Computed values

When rhombohedral Mn$_3$GaVSe$_8$ (R3m) is calculated with r2SCAN (remark: doubtful: the cell may not be fully relaxed), the a-axis length is 7.399 Å and the unit cell dimension c is 17.84 Å.
When L12 Fe$_3$Ge is calculated with HSE06, the density of electronic states g(E) within roughly 0.4 eV on either side of the Fermi level is 0.386 states/eV per atom and the maximum site-projected spin moment is 3.018 μ_B. Measurements on it find an ordered moment of 2.2 μB (for Fe, magnetization and Mossbauer spectroscopy).
We ran r2SCAN on tetragonal Ti$_4$NbRu$_5$ (P4/mmm) and found that its volume per atom is 15 Å^3/atom.
When scheelite-type CaMoO$_4$(001) (5.7 Å film) is calculated with r2SCAN, the CBM depth below vacuum is 3.6 eV.
We ran mBEEF on the point defect Sb$_{\mathrm{Se}}$ in orthorhombic Cd$_6$SSe$_2$Te$_3$ (Pmm2) (1 in 4) (remark: doubtful: the moment doesn't fit the electron count, so bands are partly filled on this k-mesh) and found that its total magnetization of the cell is 0.669 μ_B and its maximum site-projected spin moment is 0.153 μ_B.
When a neutral Al vacancy (10-fold site) in PdAl5 (I4/mcm) (48-atom cell) is calculated with r2SCAN, the density of electronic states g(E) within roughly 0.4 eV on either side of the Fermi level is 0.283 states/eV per atom.
We ran HSE06 on hexagonal Au$_3$Ag$_3$Ga(10$\bar{1}$0) (P6$_3$/m) (13.1 Å film) (remark: doubtful: it includes the strain energy of another functional's geometry) and found that its surface energy per unit area is 0.8 J/m^2.
We ran WC on triclinic Pb$_7$S$_5$Se$_2$(110) (P$\bar{1}$) (8.2 Å film) and found that its E$_{vac}$ − E$_{VBM}$ is 4.7 eV.
We ran MACE-MPA-0 (machine-learned potential) on the point defect V$_{\mathrm{Fe}}$[0] in tetragonal FePd$_6$Al (P4/mmm) (32-atom cell, from the pure elements) and found that its E$_{form}$ is 1.4 eV.
We ran EV93 on a sheet of CdZn2Se3 and found that its E$_{vac}$ − E$_{VBM}$ is 5.7 eV.
When monoclinic Si$_5$Ge$_3$SnC (Cm) is calculated with TM (remark: doubtful: it includes the strain energy of another functional's geometry), the heat of formation is 0.2 eV atom⁻¹.
When a nanosheet of trigonal AlGeTe$_3$ (P$\bar{3}$1m) (1 layer) is calculated with r²SCAN+D3(BJ), the calculated minimum direct energy gap is 1.730 eV.
We ran r²SCAN+SOC on Cu substituting for Pd (next to 6 Ag and 6 Pd) in PtPd2Ag3 (P-3m1) (8.33% Cu) (remark: doubtful) and found that its density of electronic states g(E) within roughly 0.4 eV on either side of the Fermi level is 0.585 states/eV per atom.
We ran PBEsol on monoclinic RuFeIr$_3$ (C2/m) and found that its bulk modulus K is 313 GPa.
We ran AM05+U on Sr2CuF8 (C2/m) and found that its total magnetic moment per atom is 0.1 μB/atom.
We ran r²SCAN+SOC on orthorhombic Au$_3$In$_5$Sn (Imm2) (remark: doubtful: it includes the strain energy of another functional's geometry) and found that its heat of formation is -0.3 eV atom⁻¹.
We ran vdW-DF-C09 on the point defect C$_{\mathrm{N}}$ (site 7 of 8) in trigonal Hf$_6$ZrNbN$_8$ (P3m1) (4.17% C) and found that its density of electronic states g(E) within roughly 0.4 eV on either side of the Fermi level is 0.264 states/eV per atom.
When a nanosheet of Mo$_2$Se$_3$Te is calculated with r2SCAN, the a-axis length is 3.378 Å, the lattice parameter b is 5.841 Å and the out-of-plane distance between the outermost atoms is 3.520 Å.
When tetragonal SrHI (P4/nmm) is calculated with HSE03+SOC, the calculated widest gap in the density of states around E$_F$ is 3.949 eV and the calculated ε(lowest unoccupied) − ε(highest occupied) is 3.949 eV.
When tetragonal Ru$_2$NiCu(110) (P4/mmm) (9.0 Å film) is calculated with r2SCAN, the surface energy per unit area is 2.6 J/m^2.
We ran PBEsol on the (11-20) surface of PbS (P63/mmc) (4.1 Å film) and found that its CBM depth below vacuum is 3.4 eV. Measurements on PbS (Fm-3m) find an electron affinity of 4.6 eV (300 K).
When the point defect Vac$_{\mathrm{Ti}}$[0] in monoclinic TiVSi$_4$ (C2/m) (36-atom cell, from the pure elements) is calculated with mBEEF (remark: doubtful: it includes the strain energy of another functional's geometry), the E$_{form}$ is 2.1 eV.
When tetragonal Li$_2$YLuS$_4$ (I$\bar{4}$m2) is calculated with TPSSh, the volume per atom is 19 Å^3/atom.
We ran PBEsol on rhombohedral Sc$_2$In$_2$GaN$_5$ (R3m) and found that its a-axis length is 3.202 Å and its unit cell dimension c is 38.50 Å.